Calculated properties

MoPtW2 (P4/mmm, No. 123)
functional: DFT (r2SCAN)
remark: without LO-TO splitting
highest-frequency Γ mode without LO–TO splitting: 222 cm-1

AlCuMgPt (F-43m, No. 216)
functional: PET-OMat-S (machine-learned potential)
remark: without LO-TO splitting
highest-frequency Γ mode without LO–TO splitting: 306 cm-1

wurtzite CdO (P63mc), +2% uniaxial strain along [1-100], other dimensions held
functional: DFT (PBEsol)
remark: without LO-TO splitting
highest-frequency Γ mode without LO–TO splitting: 419 cm-1
expt.: unstrained CdO (rocksalt, Fm-3m): highest zone-centre phonon 262 cm⁻¹ (infrared measurements)

Al6Sr2Zn (C2/m, No. 12)
functional: DFT (PBEsol)
remark: without LO-TO splitting
highest-frequency Γ mode without LO–TO splitting: 325 cm-1